Calculated properties

1. GaAl2B2P5 (Cm): HSE mean atomic volume 16.5 Å³/atom
2. AgTeF6 (Fm-3m), (111) in-plane biaxial strain of +2.4%: r²SCAN mean atomic volume 20.0 Å³/atom
3. Sn2Rh3Ba (P6/mmm): r2SCAN+SOC mean atomic volume 21.1 Å³/atom
4. Al2Pt2AgLa (Cccm): HSE mean atomic volume 18.8 Å³/atom
5. Ga3AlSe6 (Cm): LDA mean atomic volume 26.4 Å³/atom
6. Na3LiSr2O4 (Cm): r²SCAN mean atomic volume 14.5 Å³/atom
7. Ta3Mo (P4/nmm): MACE-MPA-0 (machine-learned potential) mean atomic volume 17.6 Å³/atom
8. HZO (P-421m): BLYP mean atomic volume 13.3 Å³/atom
9. zincblende mercury selenide: N12-SX mean atomic volume 29.6 Å³/atom [observed: volume = 28.15 Å³/atom (diffraction)]
10. PtK2As2 (Cmcm): r²SCAN mean atomic volume 28.2 Å³/atom
11. CaYNO (P4/mmm): GGA-PBEsol mean atomic volume 14.0 Å³/atom
12. Nb3Ge5As (C2): MS1 mean atomic volume 15.9 Å³/atom
13. ZrSiC2 (P63mc), (0001) in-plane biaxial strain of -1.5%: r²SCAN mean atomic volume 13.0 Å³/atom
14. RhSrNaF6 (P312): AM05 mean atomic volume 15.3 Å³/atom
15. LaFI2 (P63/mmc): r2SCAN+D3(BJ) mean atomic volume 31.4 Å³/atom
16. RuNbTi3 (R3m): LDA mean atomic volume 15.1 Å³/atom